{"formula": "CdZn₂STe₂", "sg": "I-4m2, tetragonal", "case": "-1.5% uniaxial strain along [001]", "xc": "vdW-DF-C09", "ΔE vs. the undeformed cell [meV per atom]": 0.534, "uniaxial stress (+ tensile, − compressive) [GPa]": -0.405}
{"formula": "SrPd₄Ag", "sg": "F-43m, cubic", "xc": "HSE", "average volume per atom [A^3/atom]": 19}
{"formula": "Ca₂AlTaO₆", "sg": "R-3, rhombohedral", "xc": "GGA-PBEsol", "remark": "without LO-TO splitting", "highest-frequency Γ mode without LO–TO splitting [cm^-1]": 850}
{"formula": "AlAsO₄", "sg": "I-4, tetragonal", "case": "+2% biaxial strain in the (001) plane", "xc": "GGA-PBEsol", "calculated energy gap [eV]": 4.5}
{"formula": "GaAlAs2", "sg": "P3m1", "case": "+1.5% biaxial strain in the (0001) plane", "xc": "r²SCAN+D3(BJ)", "ΔE vs. the undeformed cell [meV per atom]": 5.598, "average in-plane stress (tensile positive) [GPa]": 2.576}
{"formula": "BaZrV₂O₈", "sg": "P-3m1, trigonal", "xc": "PET-OMat-S (machine-learned potential)", "B0 [GPa]": 62}
{"formula": "HfWSi", "sg": "Pnma, orthorhombic", "xc": "GGA-PBEsol", "enthalpy of formation [eV per atom]": -0.7}
{"formula": "YAl2Si2", "sg": "C2/m", "xc": "r²SCAN", "average volume per atom [A^3/atom]": 18, "lab value": "YAl2Si2 (P-3m1): volume = 20.06 Å³/atom (diffraction)"}
{"formula": "B2 AuMg", "case": "+2.25% biaxial strain in the (001) plane", "xc": "HSE12+SOC", "remark": "doubtful: the k-mesh, or the interpolation on it, may be too coarse; without LO-TO splitting", "highest-frequency Γ mode without LO–TO splitting [cm^-1]": 192}
{"formula": "Fe₂Rh", "sg": "Fd-3m, cubic", "xc": "PET-OMat-S (machine-learned potential)", "average volume per atom [A^3/atom]": 12}
{"formula": "BaSrLu2Se6", "sg": "Cm", "xc": "TASK", "calculated energy gap [eV]": 2.6}
{"formula": "rock-salt InP", "sg": "Fm-3m", "case": "-2.25% uniaxial strain along [111]", "xc": "r²SCAN-L", "N(E) within ~0.2 eV of EF [states/eV per atom]": 0.527, "average band velocity magnitude at EF [10⁵ m/s]": 6.540, "ΔE vs. the undeformed cell [meV per atom]": 3.143, "uniaxial stress (+ tensile, − compressive) [GPa]": -2.058}
{"formula": "HfCu3Se3S", "sg": "R3m", "xc": "GGA-PBEsol", "B0 [GPa]": 36}
{"formula": "In₂NAs", "sg": "P-4m2, tetragonal", "xc": "PET-OMAD-S (machine-learned potential)", "B0 [GPa]": 84}
{"formula": "Hg₅Se₃Te₂", "sg": "R3m, rhombohedral", "xc": "mBEEF", "average volume per atom [A^3/atom]": 32}
{"formula": "BaHfAu₂Ga₂", "sg": "P-6m2, hexagonal", "xc": "r²SCAN", "bulk resistivity × MFP, c direction [10⁻¹⁶ Ω m²]": 32.35}
{"formula": "Cs₂RuBr₅Cl", "sg": "I4mm, tetragonal", "xc": "HSE12s", "net spin moment [μ_B/atom]": 0.2}
{"formula": "Ca₂CoO₃", "sg": "Immm, orthorhombic", "xc": "GGA-PBEsol", "average volume per atom [A^3/atom]": 12, "lab value": "Ca2CoO3 (Cm): volume = 19.71 Å³/atom (diffraction)"}
{"formula": "SrGa2H6", "sg": "R3m", "xc": "r²SCAN+D3(BJ)", "effective mass of electrons [m_e]": 0.59}
{"formula": "Sc₃C₂", "sg": "P-3m1, trigonal", "case": "at 10 GPa", "xc": "LDA", "average volume per atom [A^3/atom]": 13}
{"formula": "T′-phase La₂CuO₄", "xc": "PET-OMat-S (machine-learned potential)", "remark": "without LO-TO splitting", "highest-frequency Γ mode without LO–TO splitting [cm^-1]": 474, "lab value": "La2CuO4 (Cmce): highest zone-centre phonon = 684 cm⁻¹ (10 K, infrared reflectance with Kramers-Kronig analysis)"}
{"formula": "Hf₂Au₂CuZnAl₂", "sg": "P-4m2, tetragonal", "xc": "PET-MAD-S 1.6 (machine-learned potential)", "enthalpy of formation [eV per atom]": -0.4}
{"formula": "CoCd₃O₄", "sg": "Pmmm, orthorhombic", "xc": "PET-OMat-S (machine-learned potential)", "maximum zone-centre vibrational frequency of the computational cell [cm^-1]": 478.4}
{"formula": "Mg₂SiO₄", "sg": "P-3m1, trigonal", "xc": "HSE", "calculated direct gap Eg,dir [eV]": 6.668, "lab value": "Mg2SiO4 (forsterite, Pnma): band gap = 8.4 eV (single crystal)"}
{"formula": "LaZrZnCd", "sg": "I4/mmm, tetragonal", "xc": "HSE", "lowest optical-branch frequency at the BZ center (negative for an imaginary mode) [cm^-1]": 48.11}
{"formula": "LaPdAs", "sg": "F-43m", "xc": "PET-OMat-S (machine-learned potential)", "polycrystalline longitudinal sound velocity [km s⁻¹]": 4.083, "vt (polycrystal) [km s⁻¹]": 1.909, "Debye temperature from elastic wave velocities [K]": 220.8}
{"formula": "ZnAl₄As₄S", "sg": "R3m, rhombohedral", "xc": "r²SCAN", "calculated direct gap Eg,dir [eV]": 1.910}
{"formula": "NiLi₃", "sg": "P4/mmm, tetragonal", "xc": "r²SCAN", "N(E) within ~0.2 eV of EF [states/eV per atom]": 0.523, "average band velocity magnitude at EF [10⁵ m/s]": 5.436, "directionally averaged bare plasma frequency [eV]": 5.935, "intraband plasma energy for polarisation parallel to the basal plane [eV]": 6.566, "free-carrier plasma energy in the c direction [eV]": 4.412, "directionally averaged resistivity–mean free path product [10⁻¹⁶ Ω m²]": 9.380}
{"formula": "wurtzite GaP", "sg": "P63mc", "case": "at 0.5 GPa", "xc": "GW (G0W0 from PBE)", "calculated energy gap [eV]": 2.0, "lab value": "GaP (P63mc): band gap = 2.19 eV (nanostructure, film, 10 K, photoluminescence excitation)"}
{"formula": "SnPb₄SeTe₄", "sg": "C2/m, monoclinic", "xc": "r²SCAN+rVV10", "remark": "doubtful: it includes the strain energy of another functional's geometry", "enthalpy of formation [eV per atom]": -0.5}
{"formula": "Pd₂In₃", "sg": "P-3m1, trigonal", "case": "+1.2% uniaxial strain along [0001]", "xc": "TM", "remark": "doubtful", "ΔE vs. the undeformed cell [meV per atom]": 1.031}
{"formula": "Mo₂InC", "sg": "P-6m2, hexagonal", "xc": "SCAN", "N(E) within ~0.2 eV of EF [states/eV per atom]": 0.540, "average band velocity magnitude at EF [10⁵ m/s]": 3.954}